Simulation summary

## HfZrO4 [Pmmn], (010) surface, 7.1 Å film
DFT-PBEsol results
electron affinity: 2.37 eV

## CsCl, (001)-oriented slab, ≈14 Å thick, Cs → Ag substitution at the outermost Cs sites
DFT-HSE06 results
calculated direct gap E$_g$,dir: 3.764 eV

## Fe$_4$B$_3$ [C2/c], (001) face, film thickness 7.5 Å
PET-OMat-S (machine-learned potential) results
specific surface energy: 3.36 J/m^2

## Ni4GeSi3 [Pm], As substituting for Si (site 1 of 3), 1 in 12
DFT-PBE results
substitution energy E$_{sub}$: 0.59 eV

## cubic BAs [F-43m]
DFT-PBE results
formation enthalpy: -0.03 eV/atom

## B2 LuAu [Pm-3m], (110) surface, 7.4 Å film
DFT-PBEsol results
specific surface energy: 1.21 J/m^2

## AlYO$_3$ [Imma]
SevenNet-l3i5 (machine-learned potential) results
mean atomic volume: 10.5 Å³ per atom
measured: AlYO3 (P63/mmc): volume = 12.34 Å³/atom (diffraction)

## GeSi$_3$O$_8$ [C2/m], neutral silicon vacancy (VSi) (site 2 of 2), 36-atom host supercell
DFT (LDA) results
remark: doubtful: the moment doesn't fit the electron count, so bands are partly filled on this k-mesh
net magnetic moment of the simulation cell (spin only): 2.74 μB
maximum local spin moment: 0.275 μB

## PdNi [P-3m1]
MEAM (force field) results
mean atomic volume: 13.1 Å³ per atom

## WReS$_3$Se [P3m1]
PBE+D3(BJ) results
remark: doubtful: the cell and its end members may not have kept one structure
enthalpy of mixing ΔH$_{mix}$ from the P3m1 end members W$_2$S$_3$Se and Re$_2$S$_3$Se: 24.72 meV/atom

## GaInSc$_2$N$_4$ [P4/mmm], (110) face, film thickness 9.0 Å
DFT (LDA) results
electron affinity: 4.17 eV

## Ti$_3$O$_5$ [Cmcm]
DFT-r2SCAN results
density of states N(E) averaged over approximately E$_F$ ± 0.4 eV: 0.594 states/eV per atom